HSE06 run on rhombohedral CsGeI3 (cesium germanium triiodide) (space group R3m) finished: computed band gap = 1.02 eV; vs observed: band gap 1.6 eV
HSE06 run on monoclinic HfPbTl2S4 (space group C2/c) finished: computed band gap = 1.36 eV
GW (G₀W₀@r²SCAN) run on orthorhombic InOI (indium oxyiodide) (space group Pmmn), start: r²SCAN finished: computed band gap = 2.65 eV
HSE06 run on monoclinic Na2HfF6 (sodium hexafluorohafnate) (space group P2_1/c) finished: computed band gap = 9.30 eV
HSE06 run on trigonal ZnGeTe2 (space group P3m1) finished: computed band gap = 1.54 eV
HSE06 run on tetragonal USr2N3Br (space group P4/nmm) finished: computed band gap = 2.30 eV
r²SCAN+rVV10 run on monoclinic Cd3O2Cl2 (space group P2_1/c) finished: computed band gap = 1.77 eV
HSE06 run on Ca2OF2 (space group P-3m1) finished: computed band gap = 6.70 eV
HSE06 run on monoclinic SrSbO3 (space group P2_1/c) finished: computed band gap = 2.01 eV
r²SCAN+rVV10 run on cubic SnZr (space group F-43m) finished: computed band gap = 0.36 eV
r²SCAN+rVV10 run on trigonal BiI3 (bismuth iodide) (space group P-31m) finished: computed band gap = 2.55 eV; vs observed: BiI3 (R-3): band gap 1.67 eV
r²SCAN+rVV10 run on monoclinic Cu2ZnGeS4 (CZGS) (space group Pc) finished: computed band gap = 1.14 eV; vs observed: Cu2ZnGeS4 (wurtz-stannite, Pmn21): band gap 2.07 eV (indirect, E parallel to a, extrapolated to 0 K, polarised optical absorption)
HSE06 run on monoclinic NF8Br (space group Cm) finished: computed band gap = 5.66 eV
HSE06 run on CoSc(BO3)2 (space group R-3) finished: computed band gap = 4.08 eV
HSE06 run on monoclinic ZrMgK2O4 (space group C2/m) finished: computed band gap = 5.11 eV
HSE06 run on tetragonal Ga2LiSbSe2 (space group I-4m2) finished: computed band gap = 0.87 eV
r²SCAN+rVV10 run on trigonal YCs3Sb2O6 (space group P-3m1) finished: computed band gap = 3.08 eV
HSE06 run on monoclinic Cs2GeSbAs (space group C2/m) finished: computed band gap = 1.20 eV
HSE06 run on triclinic Cs2In2Te6O16 (space group P-1) finished: computed band gap = 4.42 eV
r²SCAN run on tetragonal PdBaH3 (space group I4/mcm) finished: computed band gap = 0.00 eV
r²SCAN+rVV10 run on triclinic CeCl2F6 (space group P-1) finished: computed band gap = 0.95 eV
r²SCAN run on tetragonal Ga8AuRb3 (space group I-4m2) finished: computed band gap = 0.00 eV
HSE06 run on monoclinic Cd4AsSe2Cl (space group Pm) finished: computed band gap = 0.69 eV
HSE06 run on orthorhombic CuKS (space group Pnma) finished: computed band gap = 2.94 eV
HSE06 run on monoclinic ZnC2PH6F (space group P2_1/c) finished: computed band gap = 4.02 eV
r²SCAN run on NaLaTe2 (space group P-421m) finished: computed band gap = 1.81 eV
r²SCAN run on tetragonal SnCdBaAs (space group P4/nmm) finished: computed band gap = 0.00 eV
HSE06 run on rhombohedral CrKSe2 (space group R-3m) finished: computed band gap = 1.60 eV
HSE06 run on In2S3 (space group P-3m1) finished: computed band gap = 1.54 eV; vs observed: In2S3 (I41/amd): band gap 2.1 eV
HSE06 run on NbO2I (space group P4mm) finished: computed band gap = 1.87 eV
HSE06 run on monoclinic SeBr2Cl2 (space group P2/c) finished: computed band gap = 2.92 eV
HSE06 run on rhombohedral RbCdN3O6 (space group R3) finished: computed band gap = 4.27 eV